Calculated properties

19H-SiC (P3m1) (+2.25% biaxial strain in the (11-20) plane) was studied in r²SCAN, where its volume per atom equals 10.7 Å³ per atom. When unstrained SiC (P3m1) is measured, the volume is 10.34 Å³/atom (diffraction).

orthorhombic Pb₂Si (Imm2) (+1.5% uniaxial strain along [100]) was studied in r²SCAN, where its volume per atom equals 33.8 Å³ per atom.

Within MACE-MPA-0 (machine-learned potential), layered Li2MnO3 (C2/m) (remark: not the ground state) is found to have a volume per atom of 8.7 Å³ per atom. When it is measured, the volume is 8.24 Å³/atom (diffraction).

Within MACE-MPA-0 (machine-learned potential), hexagonal SnCdSe₂ (P-6m2) is found to have a volume per atom of 31.4 Å³ per atom.

rhombohedral SnIn (R-3m) was studied in revTPSS, where its volume per atom equals 25.9 Å³ per atom.

Within GGA-PBEsol, tetragonal ordered Sc₀.₅Al₀.₅N (P4/mmm) (+2.4% biaxial strain in the (100) plane) is found to have a volume per atom of 10.3 Å³ per atom.

rhombohedral BiSb₃Se₂Te₄ (R3m) (-1.5% biaxial strain in the (0001) plane) was studied in PBE+D3(BJ), where its volume per atom equals 29.8 Å³ per atom.

Within PET-OMat-S (machine-learned potential), tetragonal BiSi₂NbO₈ (I-4m2) is found to have a volume per atom of 11.9 Å³ per atom.

Within PET-MAD-S 1.6 (machine-learned potential), InGa2As3 (P3m1) is found to have a volume per atom of 24.7 Å³ per atom.

Within CHGNet 0.3.0 (machine-learned potential), orthorhombic TiCaO₃ (Amm2) is found to have a volume per atom of 12.1 Å³ per atom. Experimentally, TiCaO3 (Pnma) has a volume of 11.18 Å³/atom (diffraction).

Within PBE+D4, CuAu-ordered GaAs₀.₅Sb₀.₅ (P-4m2) is found to have a volume per atom of 25.9 Å³ per atom.

SnGeSc4Te8 (C222) was studied in PET-OMAD-S (machine-learned potential), where its volume per atom equals 28.9 Å³ per atom.